First-principles data

scheelite LuPO₄, (001)-oriented surface, 5.5 Å film by r²SCAN → ionization potential 7.58 eV
2H-CuAlO₂ (P6₃/mmc), Ti atom occupying an Al lattice site, 1 in 18 by r2SCAN+rVV10 (remark: doubtful: the run may have ended in a false, metastable or unconverged electronic or spin state) → calculated widest gap near the Fermi level 1.792 eV, calculated gap between filled and empty levels 0.000 eV
AlB₅N₆ (P6̄2m) by GW (G₀W₀@r2SCAN) → calculated band gap 5.61 eV
AgAlTe2 (I-42d) by HSE → calculated widest gap near the Fermi level 2.086 eV, calculated gap between filled and empty levels 2.086 eV [experiment: band gap 2.27 eV (300 K, room-temperature measurement quoted from Tell et al.)]
Sc₂BiO (P4/nmm), neutral vacancy on the Sc sublattice (10-fold site), 32-atom cell by r2SCAN+D3(BJ)-ATM → density of states within about 0.4 eV of the Fermi level 0.394 states/eV per atom
ScHf₅C₆, (010)-oriented slab, about 10 Å thick ({110} on the underlying cubic axes) by SCAN+rVV10 → work function 3.81 eV
Zr (Fm3̄m), (110)-oriented surface, 14.2 Å film by r2SCAN+rVV10 → work function 3.28 eV [experiment: Zr (P63/mmc): work function 3.9 eV (thermionic emission)]
YSc₅Ga₂N₈ (Cm), neutral vacancy on the N sublattice (site 8 of 8), 48-atom cell, from the pure elements by GGA-PBEsol → formation energy 3.74 eV
rhombohedral LaAlO3 (R-3c), Ti substituting for La, 1 in 8 by r²SCAN → net spin moment of the cell 1 μB
CdHg₄STe₄ (Imm2), (100)-oriented surface, 9.0 Å film by r²SCAN → ionization potential 5.32 eV
Pb₆S₂Se₃Te (Pm), Ag atom occupying a Pb lattice site (site 5 of 6), 1 in 12 by r²SCAN → substitution energy 1.73 eV
CsAu₃S₂ (P3̄m1), neutral Au on the S site, 36-atom cell by DFT-LDA → calculated widest gap near the Fermi level 1.259 eV, calculated gap between filled and empty levels 0.000 eV
La₄SbAs₂Te (P2/m), neutral vacancy on the Sb sublattice, 32-atom cell by r²SCAN → density of states within about 0.4 eV of the Fermi level 0.435 states/eV per atom
ZrTi3Pt4Pd8 (I4/mmm) by HISS (remark: doubtful: the average over energy may be far from the value at the Fermi level itself, and can even change the other way) → density of states within about 0.4 eV of the Fermi level 0.275 states/eV per atom
Ti4Ni7Ge6 (Im-3m) by r²SCAN → lattice constant a 7.663 Å
Mg2SeTe (R-3m), (10-10) surface, 10.4 Å film by r²SCAN → ionization potential 4.48 eV